First-principles data

Formula & Symmetry & Case & Method & Remark & Result & experiment \\
\hline
chalcopyrite zinc silicon nitride & - & at 4.5 GPa & GGA-PBEsol & - & lowest optical-branch frequency at the BZ center (negative for an imaginary mode) 180.3 1/cm; average lattice thermal conductivity at room temperature 62.36 W/(m K); 300 K lattice thermal conductivity (LTC) transverse to the c axis 61.48 W/(m K); κ$_L$,c(300 K) 64.10 W/(m K); mean phonon thermal conductivity κ$_{ph}$ at room temperature, excluding phonon-isotope scattering 66.25 W/(m K) & - \\
Zr2SnS2Se4 & P3m1 & -2.4% uniaxial strain along [11-20] & DFT-LDA & - & atomic volume 23 A^3/atom & - \\
hcp metallic silver & P6$_3$/mmc & - & r²SCAN & - & atomic volume 17 A^3/atom & volume = 17.81 Å³/atom (diffraction) \\
K$_3$TaSeTe$_3$ & R3m & +0.8% uniaxial strain along [1-100] & r²SCAN & without LO-TO splitting & highest phonon wavenumber at q = 0 (without LO–TO splitting) 281 1/cm & - \\